Computed values

When Co3AgCu3 (R3m) is calculated with PBEsol (remark: without LO-TO splitting), the top zone-centre optical mode is 294 cm⁻¹.
When a Zn dopant on an Al site in Fe2CoAl (Pmmm) (1 of 8 replaced) is calculated with r2SCAN (remark: doubtful: it includes the strain energy of another functional's geometry), the substitution energy is 1.05 eV.
We ran r2SCAN+SOC on an In3Se4(110) slab (C2/m) (7.6 Å slab) (remark: doubtful: it includes the strain energy of another functional's geometry) and found that its surface energy γ is 0.23 J/m^2.
When Zr6PdSn2 (P31m) is calculated with HSE06, the N(E) within ~0.4 eV of EF is 0.675 states/eV per atom.
We ran PBEsol on a Zn dopant on a Cu site in Ti2CoCu (Fm-3m) (1 of 8 replaced) and found that its substitution energy is -0.05 eV.
When CsVS2 (C2/c) is calculated with PBEsol, the N(E) within ~0.2 eV of EF is 0.561 states/eV per atom and the largest on-site spin moment is 0.399 μB.
We ran PBEsol on Pb7Se4Te3 (Cm) and found that its unit cell dimension a is 7.644 Å, its b is 4.419 Å and its cell parameter along the c axis is 25.38 Å.
When a B-Ta2O5(110) slab (9.1 Å slab) is calculated with WC, the computed band-gap energy is 3.07 eV. When bulk Ta2O5 (Amm2) is measured, the band gap is 4.0 eV (powder, diffuse reflectance).
We ran PBEsol on a neutral Be vacancy in BeAl2Te4 (I-4) (35-atom cell, from the pure elements) and found that its defect formation enthalpy ΔHf is 1.72 eV.
When Cr2WPt (Ama2) is calculated with optB86b-vdW, the N(E) within ~0.4 eV of EF is 1.172 states/eV per atom, the spin polarisation of the electronic states near the Fermi level is -3.75 % and the largest on-site spin moment is 0.829 μB.
When a K2NaIrH6(110) slab (Fm-3m) (5.7 Å slab) is calculated with r2SCAN+SOC, the conduction band minimum below the vacuum level is 1.47 eV.
When a Sb dopant on an As site (site 2 of 2) in Y4SiAs2Se (I-4m2) (1 of 8 replaced) is calculated with LDA (remark: doubtful: it includes the strain energy of another functional's geometry), the substitution energy is 1.12 eV.
We ran LDA on a Ca2Au2Zn(100) slab (P4/mbm) (11.0 Å slab) (remark: doubtful) and found that its N(E) within ~0.2 eV of EF is 0.473 states/eV per atom.
We ran LDA on a thin film exposing the (101) face of LaPdBi2 (film thickness ~8 Å, plane indexed on the ordered lattice) and found that its workfunction is 4.36 eV.
We ran r2SCAN+rVV10 on Rb3CrH6 (Fm-3m) (remark: doubtful: it includes the strain energy of another functional's geometry) and found that its ΔEf is -0.30 eV/atom.
When a neutral Ag monovacancy in Ca2NiAgC (P4/mmm) (cell size N_atoms = 30) is calculated with LDA, the N(E) within ~0.4 eV of EF is 0.423 states/eV per atom.